Calculated properties

ordered MoNiGe1.5Si0.5 (Pm, No. 6) / r²SCAN / V/N 14.7 A^3/atom
ScYCO (P63mc, No. 186) / r²SCAN / V/N 15.4 A^3/atom
ordered W0.5Mo0.5S0.5Se1.5 (Pm, No. 6), uniaxial strain ε = -1.6% along [010] / rev-vdW-DF2 / V/N 19.7 A^3/atom
InZn4Cu5 (P4/mmm, No. 123), uniaxial strain ε = +1.6% along [110] / MACE-MPA-0 (machine-learned potential) / V/N 13.9 A^3/atom
TiIn2CoO6 (R3, No. 146), (0001) plane strained biaxially by +0.75% / PET-OMat-S (machine-learned potential) / V/N 12.0 A^3/atom
Cu9Ni (Cm, No. 8), uniaxial strain ε = -2% along [001] / PBEsol / V/N 11.2 A^3/atom
GaIn2Zr3 (P4/mmm, No. 123), uniaxial strain ε = -2.25% along [100] / HSE06 / V/N 20.5 A^3/atom
bismuth oxyselenide (Bi2O2Se) (I4/mmm, No. 139) / LAK / V/N 19.7 A^3/atom; vs lab value: volume 18.49 Å³/atom (diffraction)
LiRhSe2 (P-3m1), at 4 GPa / r²SCAN+rVV10 / V/N 16.8 A^3/atom
silver gallium ditelluride (AgGaTe2) (Amm2, No. 38), uniaxial strain ε = -2.4% along [010] / PBEsol / V/N 30.1 A^3/atom; vs lab value: unstrained AgGaTe2 (I-42d): volume 29.51 Å³/atom (diffraction)
Ti3NbRu3Co (P4mm) / PBEsol / V/N 14.1 A^3/atom
Pt7Co (Fm-3m, No. 225), (001) plane strained biaxially by -1% / PBEsol / V/N 14.5 A^3/atom
ordered Hf0.5Zr0.5Mn2 (F-43m, No. 216), moments at tetrahedral angles / PBEsol / V/N 13.6 A^3/atom
plumbic oxide (PbO2) (C2/m, No. 12) / MACE-MPA-0 (machine-learned potential) / V/N 15.4 A^3/atom; vs lab value: PbO2 (P42/mnm): volume 13.88 Å³/atom (diffraction)
Y4SnBiS2 (P2/m) / PBEsol / V/N 24.7 A^3/atom
PtNiGe2 (Pm), -2.4% biaxial strain in the (100) plane / r²SCAN / V/N 14.6 A^3/atom
PtSSe (R3m, No. 160), R3m configuration, 12% heteroatomic pairs / r²SCAN+D3(BJ) / V/N 20.5 A^3/atom
BiSn3Cu4Ba2 (P-4m2, No. 115) / PET-MAD-S 1.6 (machine-learned potential) / V/N 24.2 A^3/atom
Al2NiIr2MnZr2 (P-4m2, No. 115) / HSE03 / V/N 14.9 A^3/atom
PdNaSb (P63/mmc, No. 194) / r²SCAN / V/N 19.8 A^3/atom
SrMg2Ag (Cmcm) / PBEsol / V/N 26.2 A^3/atom
Pb2Na2KCl8 (P-1, No. 2) / PBEsol / V/N 30.4 A^3/atom
Sn2ZrPbO6 (P4mm) / PBEsol / V/N 13.9 A^3/atom
TaCoIr (P63/mmc) / BEEF-vdW / V/N 14.2 A^3/atom
ordered Ga0.25Al0.75Sb0.25P0.25As0.5 (Imm2, No. 44), Imm2 configuration, 100% heteroatomic pairs / r²SCAN+D3(BJ) / V/N 23.4 A^3/atom
Mo4Ti (C2/m, No. 12), (010) plane strained biaxially by +1% / r²SCAN / V/N 15.8 A^3/atom
CoSe2 (C2/m), at 9 GPa / HISS / V/N 15.6 A^3/atom; vs lab value: CoSe2 (Pa-3) at ambient pressure: volume 16.76 Å³/atom (diffraction)
TaNa2CsSe3O (Cm, No. 8) / SevenNet-0+D3(BJ) (machine-learned potential) / V/N 28.4 A^3/atom
MoTeSe (Pmn21, No. 31) / r²SCAN / V/N 21.6 A^3/atom
cassiterite (tin(IV) oxide) / PBEsol / V/N 12.2 A^3/atom; vs lab value: volume 11.92 Å³/atom (diffraction)
Sn2CdBi2 (I4/mmm) / r²SCAN / V/N 30.2 A^3/atom
SnGe (P63mc) / PET-OMAD-S (machine-learned potential) / V/N 28.5 A^3/atom